First-principles data

## HfSeH$_2$ (space group Pmn2$_1$, #31), -1% uniaxial strain along [100]
DFT-PBEsol results
DOS within ~0.2 eV of E$_F$: 0.010 states/eV per atom
E$_{strain}$: 0.804 meV per atom
longitudinal stress in uniaxial tension (+) or compression (−): -2.244 GPa

## HfMo$_2$Si$_2$C$_5$ (space group P3m1, #156)
vdW-DF3-opt2 results
DOS within ~0.2 eV of E$_F$: 0.368 states/eV per atom

## LuCuSi (space group P6$_3$mc, #186), +3% biaxial strain in the (0001) plane
DFT-PBEsol results
DOS within ~0.2 eV of E$_F$: 0.171 states/eV per atom
E$_{strain}$: 19.91 meV per atom
mean biaxial stress (tension positive): 6.268 GPa

## Zr$_4$N$_3$O (space group Cmmm, #65)
DFT (LDA) results
DOS within ~0.2 eV of E$_F$: 0.364 states/eV per atom

## V$_3$B$_4$ (space group Immm, #71), on the lattice of Ti3B4
DFT-HSE06 results
DOS within ~0.2 eV of E$_F$: 0.365 states/eV per atom

## TaWV2Ge2 (space group P4mm)
DFT-PBEsol results
DOS within ~0.2 eV of E$_F$: 0.712 states/eV per atom

## CaYC4 (space group Cmmm), +3% uniaxial strain along [001]
DFT (LDA) results
DOS within ~0.2 eV of E$_F$: 0.162 states/eV per atom

## Ta5Mo (space group P4/mmm)
r²SCAN+rVV10 results
DOS within ~0.2 eV of E$_F$: 1.066 states/eV per atom

## CaLa2YRu (space group P4/mmm), on the lattice of SrLa2YRu
DFT-r2SCAN results
DOS within ~0.2 eV of E$_F$: 0.976 states/eV per atom
polarization-averaged intraband plasma energy: 2.970 eV
ω$_p$ (basal plane): 3.011 eV
Drude ħω_p (c-axis component): 2.886 eV
product of resistivity and electron mean free path, averaged over directions: 21.81 10⁻¹⁶ Ω m²
(ρλ)_ab: 22.14 10⁻¹⁶ Ω m²

## TiAs (space group P6$_3$/mmc, #194)
DFT (LDA) results
DOS within ~0.2 eV of E$_F$: 0.412 states/eV per atom

## CuPtAl2 (space group Cmmm)
DFT-HSE06 results
DOS within ~0.2 eV of E$_F$: 0.194 states/eV per atom
VRH shear modulus G: 53.97 GPa
modulus of elasticity (Hill average): 145.8 GPa
Poisson's ratio (Voigt–Reuss–Hill average): 0.351
polycrystalline P-wave velocity: 5.006 km/s
speed of sound (shear waves, polycrystal): 2.397 km/s

## Sr$_3$Fe$_2$O$_5$ (space group Immm, #71)
vdW-DF-C09 results
DOS within ~0.2 eV of E$_F$: 0.553 states/eV per atom
degree of spin polarisation around E$_F$: -57.81 %
max. atomic spin moment m$_s$: 2.818 μB
observed: ordered moment = 2.76 μB (for Fe, 1.4 K, neutron powder diffraction)

## Ru$_3$Ga (space group Fm$\bar{3}$m, #225)
HSE12s results
DOS within ~0.2 eV of E$_F$: 0.546 states/eV per atom
degree of spin polarisation around E$_F$: 85.11 %
c$_{11}$: 95.81 GPa
c$_{12}$: 343.2 GPa
c$_{44}$: 161.9 GPa
max. atomic spin moment m$_s$: 2.182 μB

## Sc$_5$Co$_4$Pt (space group P4/mmm, #123)
PBEsol+SOC results
DOS within ~0.2 eV of E$_F$: 0.487 states/eV per atom
max. atomic spin moment m$_s$: 0.675 μB
largest single-atom μ$_{orb}$ (magnitude): 0.035 μB

## Zn$_3$Ir (space group I4/mmm, #139)
DFT-HSE06 results
DOS within ~0.2 eV of E$_F$: 0.253 states/eV per atom
average Fermi velocity: 7.968 10⁵ m/s

## PtTe$_2$ (space group I4/mmm, #139)
r²SCAN+rVV10 results
DOS within ~0.2 eV of E$_F$: 0.612 states/eV per atom

## CaAgZnSi$_2$ (space group I$\bar{4}$m2, #119), +3% biaxial strain in the (001) plane, other dimensions held
DFT-PBEsol results
DOS within ~0.2 eV of E$_F$: 0.224 states/eV per atom
E$_{strain}$: 17.34 meV per atom
mean biaxial stress (tension positive): 4.807 GPa

## Nb$_2$AlC (space group R3m, #160)
rSCAN results
DOS within ~0.2 eV of E$_F$: 0.369 states/eV per atom
average Fermi velocity: 5.167 10⁵ m/s

## ZrMo$_2$SiC$_4$ (space group P3m1, #156), +0.5% biaxial strain in the (10-10) plane
DFT-HSE06 results
DOS within ~0.2 eV of E$_F$: 0.242 states/eV per atom
E$_{strain}$: 0.569 meV per atom
mean biaxial stress (tension positive): 1.478 GPa

## SrNi$_2$Ga$_3$ (space group P6/mmm, #191)
BLYP results
DOS within ~0.2 eV of E$_F$: 0.747 states/eV per atom

## Ba$_3$La (space group P$\bar{6}$m2, #187), on the lattice of Ba3Sr
DFT-PBEsol results
DOS within ~0.2 eV of E$_F$: 1.679 states/eV per atom
polarization-averaged intraband plasma energy: 2.265 eV
ω$_p$ (basal plane): 2.328 eV
Drude ħω_p (c-axis component): 2.134 eV
product of resistivity and electron mean free path, averaged over directions: 27.61 10⁻¹⁶ Ω m²
(ρλ)_ab: 25.41 10⁻¹⁶ Ω m²

## CaY$_2$SnO (space group P4/mmm, #123)
DFT-r2SCAN results
DOS within ~0.2 eV of E$_F$: 0.719 states/eV per atom
polarization-averaged intraband plasma energy: 4.278 eV
ω$_p$ (basal plane): 4.291 eV
Drude ħω_p (c-axis component): 4.251 eV
product of resistivity and electron mean free path, averaged over directions: 12.79 10⁻¹⁶ Ω m²
(ρλ)_ab: 12.42 10⁻¹⁶ Ω m²

## Zr$_4$O (space group Pm$\bar{3}$m, #221)
sX-LDA results
DOS within ~0.2 eV of E$_F$: 0.636 states/eV per atom

## Fe2CrCSn (space group P4/mmm), +3% uniaxial strain along [001], other dimensions held
DFT-HSE06 results
DOS within ~0.2 eV of E$_F$: 0.273 states/eV per atom
degree of spin polarisation around E$_F$: 19.00 %
max. atomic spin moment m$_s$: 3.352 μB

## delta-Al3Ni2 (space group P-3m1), -3% uniaxial strain along [11-20]
r²SCAN+rVV10 results
DOS within ~0.2 eV of E$_F$: 0.239 states/eV per atom

## Ti$_4$ZrRh (space group P4/mmm, #123), on the lattice of Hf4ZrRh
r²SCAN+SOC results
DOS within ~0.2 eV of E$_F$: 1.139 states/eV per atom

## VRh3 (space group Pm-3m), -2.4% uniaxial strain along [001]
DFT-HSE06 results
DOS within ~0.2 eV of E$_F$: 0.380 states/eV per atom
average Fermi velocity: 6.580 10⁵ m/s
E$_{strain}$: 8.252 meV per atom
longitudinal stress in uniaxial tension (+) or compression (−): -8.392 GPa

## Ba$_3$MgO (space group Pm$\bar{3}$m, #221)
DFT-PBEsol results
DOS within ~0.2 eV of E$_F$: 1.016 states/eV per atom
VRH shear modulus G: 12.90 GPa
modulus of elasticity (Hill average): 33.79 GPa
c$_{11}$: 38.46 GPa
c$_{12}$: 25.14 GPa
c$_{44}$: 20.04 GPa

## Ni$_2$CuAl$_5$ (space group Pm, #6)
SCAN results
DOS within ~0.2 eV of E$_F$: 0.351 states/eV per atom

## Sr$_2$NaLaIr (space group P4/mmm, #123)
HISS results
DOS within ~0.2 eV of E$_F$: 0.511 states/eV per atom

## TiZrMo$_2$Si$_2$ (space group I4mm, #107)
r²SCAN+SOC results
DOS within ~0.2 eV of E$_F$: 0.535 states/eV per atom

## CoNi$_7$ (space group Fm$\bar{3}$m, #225)
DFT-PBEsol results
remark: doubtful
DOS within ~0.2 eV of E$_F$: 1.522 states/eV per atom